bcc tantalum
functional: LDA
V/N: 17 Å^3/atom
experiment: volume = 18.01 Å³/atom (diffraction)

monoclinic sodium hydroxide, (010) surface plane, film 10.1 angstroms in thickness
functional: PBEsol
IP: 4.1 eV

GeSi5N8 (I-4, no. 82)
functional: PBE
lattice parameter a: 6.558 Å
unit cell dimension c: 6.605 Å

TaNbP2 (Cm, no. 8), neutral V_{P} center (site 6 of 6), 36-atom supercell
functional: PBEsol
N(E) within ~0.4 eV of E_F: 0.312 states/eV per atom

1T-titanium diselenide, 2D sheet, 1-layer
functional: r2SCAN
work function φ: 5.4 eV

ScVAs2Br2 (Pm, no. 6)
functional: PET-OMat-S (machine-learned potential)
remark: doubtful: it includes the strain energy of another functional's geometry
formation energy per atom: -0.7 eV atom⁻¹

CuAu-I ordered InGaAs2 (P-4m2, no. 115), Pb_{Ga} center, 1-in-8 replacement
functional: LDA
remark: doubtful: it includes the strain energy of another functional's geometry
substitution energy: 1.4 eV

Na2LiGa3S3Se3 (P31m, no. 157)
functional: PBE
V/N: 20 Å^3/atom

CaHfSi2 (Amm2, no. 38), (010) surface plane, film 6.0 angstroms in thickness
functional: PBEsol
electronic density of states at the Fermi level N(E_F): 0.828 states/eV per atom

Sc3NTe3 (P-62m, no. 189), C_{N} center, 1-in-4 replacement
functional: PBEsol
N(E) within ~0.4 eV of E_F: 0.219 states/eV per atom

Sb4SeTe5 (Cm, no. 8), 2D sheet, 2 layers thick
functional: PBE0@PBE
remark: doubtful
IP: 5.2 eV

WC-type niobium nitride (P-6m2, no. 187)
functional: PBE
V/N: 11 Å^3/atom
experiment: volume = 10.44 Å³/atom (diffraction)

LiFeP (P4/nmm, no. 129)
functional: PBEsol
lattice parameter a: 3.648 Å
unit cell dimension c: 5.827 Å
experiment: a = 3.698 Å (tetragonal 111-type, 300 K, powder XRD)

MgZn3SnSiO8 (R3m, no. 160)
functional: r2SCAN
remark: doubtful
reciprocal of the direction-averaged inverse hole effective mass: 1.362 m_0

GaAlAsSb (R3m), neutral As interstitial, 28-atom cell
functional: PBE
maximum atomic displacement in the host lattice: 1.397 Å

Zr2CO (P4/mmm, no. 123), (110) surface plane, film 9.2 angstroms in thickness
functional: PBE
remark: doubtful: it includes the strain energy of another functional's geometry
γ_surf: 1.2 J/m²

BaSrF2Cl2 (Imma, no. 74), (110) surface plane, film 6.5 angstroms in thickness
functional: PBE
γ_surf: 0.4 J/m²

Li2Sr2CTe (Pmn2_1, no. 31), neutral Te_{i} center, supercell size: 24 atoms, reference: pure elements
functional: r2SCAN
remark: doubtful: it includes the strain energy of another functional's geometry
E_f: -0.6 eV

RbAgTiO3 (C2/c)
functional: PBEsol
remark: doubtful
reciprocal of the direction-averaged inverse hole effective mass: 2.116 m_0

In3PAsSb (Cm, no. 8), (010) surface plane, film 4.4 angstroms in thickness
functional: WC
remark: doubtful: it includes the strain energy of another functional's geometry
γ_surf: 0.5 J/m²

Hf3ZrO8 (P-42m), neutral O vacancy (next to 1 Hf and 1 Zr), 48-atom cell
functional: r2SCAN
maximum atomic displacement in the host lattice: 0.253 Å

Ge3SiO8 (P2/m, no. 10), N_{O} center (site 3 of 4), dopant: N, 3.12%
functional: PBEsol
total spin moment per cell: 1 Bohr magnetons
largest atomic spin magnetic moment: 0.529 Bohr magnetons

Ge3C (P3m1, no. 156), (11-20) surface plane, film 5.4 angstroms in thickness
functional: PBEsol
γ_surf: 0.5 J/m²

aluminum hydride (Pnnm, no. 58), (010) surface plane, film 7.3 angstroms in thickness
functional: PBEsol
remark: doubtful: the cells may differ in a second way, such as a distortion that only some of them made, so their differences needn't come from the stated change
IP: 7.0 eV